According to DFT-PBEsol, ordered Mg0.25Cd0.25Zn0.5O (space group R3m) has a θ_D^el of 343.5 K.
According to DFT-PBEsol, ZrSc5C3 (space group Cm) has an E_form of -0.5 eV atom⁻¹.
At the DFT-PBEsol level, Nb3CrC4 (space group Pm-3m) (remark: without LO-TO splitting) shows a highest Γ-point phonon frequency of 630 cm^-1.
According to DFT-r2SCAN, RbAuC2 (space group P4/mmm) (under uniaxial strain of -1.5% in the [001] direction) (remark: without LO-TO splitting) has a highest Γ-point phonon frequency of 2077 cm^-1. Experiment gives unstrained RbAuC2 (P4/mmm) a highest zone-centre phonon of 1991 cm⁻¹ (powder, Raman).
At the DFT-r2SCAN level, HfGe3O8 (space group P2/m) (remark: without LO-TO splitting) shows a highest Γ-point phonon frequency of 838 cm^-1.
According to DFT-HSE06, HfTiO4 (space group I41md) (+3.6% uniaxial strain along [001]) has a lowest zone-centre optic mode frequency (negative when imaginary) of -85.11 cm^-1.
According to DFT-r2SCAN, BaMgPH (space group P63mc) (remark: without LO-TO splitting) has a highest Γ-point phonon frequency of 1187 cm^-1.
At the PBEsol+SOC level, NaTbO2 (space group I41/amd) ((001)-plane biaxial strain: -0.5%) (remark: doubtful: the gap is so narrow that the bands may be crossed or inverted) shows a calculated bandgap energy of 0.0 eV.
According to DFT-r2SCAN, Ti4BN3 (space group R-3m) has a mean atomic volume of 10 Å³/atom.
According to DFT-PBEsol, NaAlAsH (space group P63mc) has a lowest zone-centre optic mode frequency (negative when imaginary) of 58.21 cm^-1, a mean high-frequency relative permittivity of 6.726, a polarization-averaged long-wavelength refractive index of 2.594 and a birefringence Δn (n_e − n_o) of -0.505.
According to HISS, InGeI2Br (space group Cm) has a mean atomic volume of 37 Å³/atom.
According to DFT-PBEsol, WCuIrRh (space group I-4m2) has a θ_D^el of 387.1 K.
At the optPBE-vdW level, L12 Pt3Sn shows a calculated bandgap energy of 0.0 eV.
According to DFT-PBEsol, Ta2RhCo (space group P4/mmm) has a mean atomic volume of 15 Å³/atom.
According to r2SCAN+D3(BJ), Hf3N2 (space group C2/m) has an average DOS within approximately ±0.4 eV of the Fermi level of 0.292 states/eV per atom and a largest normal-mode wavenumber at the simulation cell's Brillouin-zone center of 539.2 cm^-1.
At the OFR2 level, ZrTi2O (space group Cmmm) shows an average DOS within approximately ±0.2 eV of the Fermi level of 0.609 states/eV per atom and a ⟨v_F⟩ of 2.959 10⁵ m/s.